First-principles data

CdZn3SeSTe2 [Cm] was studied in LDA, where its average volume per atom equals 25.3 Å3/atom.
Within revPBE, WNb2CrN4 [P-3m1] (remark: not the ground state) is found to have a net magnetization of 0.15 Bohr magnetons per atom.
Within PBEsol, 24R-ZnS [R3m] (-1% uniaxial strain along [0001]) is found to have an effective mass of electrons of 0.17 m₀. In the lab, unstrained ZnS (hexagonal (C6v)) shows an electron mass of 0.28 m_e (single crystal).
Within PBEsol, tellurium [Pm-3m, #221] (under uniaxial strain of -1% in the [110] direction) is found to have an average volume per atom of 31.3 Å3/atom. In the lab, unstrained Te (P3121) shows a volume of 34.00 Å³/atom (diffraction).
Within PBE0, Y₂CdS₄ thiospinel (biaxially strained by +1.5% in the (001) plane) is found to have a computed band-gap energy of 2.82 eV.
Within HSE06@PBE, BeZnSnGeP₄ [I-4, #82] is found to have a computed band-gap energy of 1.77 eV.
Within r²SCAN, La₂ScRuO₆ [P4/mmm, #123] (under an applied pressure of 6 GPa) is found to have a net magnetization of 0.10 Bohr magnetons per atom.
ZrW₂N₃ [C2/m, #12] was studied in WC (remark: doubtful: it includes the strain energy of another functional's geometry), where its E_f equals -0.63 eV/atom.
Within PBE+D3, trigonal elemental selenium (biaxially strained by -3.6% in the (10-10) plane) is found to have a total energy per atom referenced to zero strain of 12.26 meV per atom and a direction-averaged in-plane stress σ_ip (positive for tension) of -2.052 GPa.
Within PBE+D3(BJ), Nb2Mo2SSe7 [P3m1] is found to have an average volume per atom of 20.1 Å3/atom.
Within PBEsol, Be₃CdO₄ [Pm, #6] (biaxially strained by +1.5% in the (001) plane) is found to have an average volume per atom of 9.6 Å3/atom.
HfZrO4 [P-4m2] (-1.5% biaxial strain in the (001) plane) was studied in HSE06@PBE, where its computed band-gap energy equals 6.31 eV.